First-principles data

zinc-blende ZnSe in F-43m, (110) surface, 9.8 Å film by HSE06 hybrid DFT → calculated lowest direct band-gap energy E_dir 3.059 eV [lab value: bulk ZnSe (zincblende, F-43m): band gap 2.7 eV (298 K)]
In3Sb2As in P21 by DFT (PBE) → lattice parameter a 6.493 Å, b-axis lattice constant 6.494 Å, cell length c 10.23 Å
α-quartz silica by DFT (PBE) → cell volume per atom 13.0 Å³/atom [lab value: volume 12.54 Å³/atom (diffraction)]
B6As in R-3m, Si substituting for As, 1 in 4 by MACE-MPA-0 (machine-learned potential) → energy of substitution 0.12 eV